Compound & Symmetry & Case & Method & Remark & Result & experiment \\
\hline
C40 titanium disilicide & P6$_{2}$22, #180 & -1% biaxial strain in the (10-10) plane & r2SCAN+D3(BJ) & - & mean atomic volume 13.5 Å³/atom & unstrained TiSi2 (Fddd): volume = 14.14 Å³/atom (diffraction) \\
Zr$_{5}$Bi$_{4}$ & P6$_{3}$/mcm, #193 & - & PBEsol & - & density of states within about 0.4 eV of the Fermi energy 0.671 states/eV per atom & - \\
Mn$_{2}$Ni$_{2}$Au & P4/mbm, #127 & - & PBEsol & - & magnetic moment per atom 1.51 μB per atom & - \\
C8H18N4O6 & P21/c & at 1 GPa & rVV10 & - & mean atomic volume 7.7 Å³/atom & C8H18N4O6 (P21/c) at ambient pressure: volume = 8.67 Å³/atom (100 K, diffraction) \\
Si4CSn3 & Pmm2 & - & r²SCAN & - & density of states within about 0.2 eV of the Fermi energy 0.121 states/eV per atom & - \\
NbPtAl & P-62m & - & optPBE-vdW & doubtful: it includes the strain energy of another functional's geometry & E$_{f}$ -0.61 eV per atom & - \\
NiAs-type scandium monotelluride & P6$_{3}$/mmc, #194 & - & LAK & doubtful & average Fermi velocity 2.789 10⁵ m/s & - \\
NbPt6Zn & P4/mmm & - & r²SCAN & - & density of states within about 0.2 eV of the Fermi energy 0.490 states/eV per atom & - \\
MgZrIrCo & P4$_{2}$/mmc, #131 & - & PBEsol+DMFT & - & largest screened d-shell local moment in the paramagnetic phase 0.183 Bohr magnetons; max. d-shell μ$_{inst}$ 1.412 Bohr magnetons; quasiparticle mass enhancement factor m*/m$_{b}$ 1.329 & - \\
Mg$_{6}$GeO$_{8}$ & Fm$\bar{3}$m, #225 & +0.8% biaxial strain in the (001) plane & DD-r2SCANH & - & calculated band gap 7.93 eV & - \\
Pb$_{7}$SnS$_{6}$Se$_{2}$ & C2/m, #12 & -1% biaxial strain in the (100) plane & HSE06 & - & mean atomic volume 26.7 Å³/atom & - \\
InFeIr$_{2}$ & Fm$\bar{3}$m, #225 & on the lattice of MgFeIr2 & PBEsol & - & magnetic moment per atom 1.05 μB per atom & - \\
CsRb$_{2}$RhO$_{4}$ & I$\bar{4}$m2, #119 & - & r²SCAN & - & maximum atom-resolved spin moment 0.932 Bohr magnetons & - \\
Cr$_{2}$TaWN$_{4}$ & P3, #143 & - & r²SCAN & doubtful: it includes the strain energy of another functional's geometry & E$_{f}$ -0.53 eV per atom & - \\
VSiP & P4/nmm, #129 & - & LDA & - & density of states within about 0.2 eV of the Fermi energy 0.208 states/eV per atom & - \\
hexagonal hafnium diboride & - & - & TPSS & - & mean atomic volume 9.8 Å³/atom & volume = 9.90 Å³/atom (diffraction) \\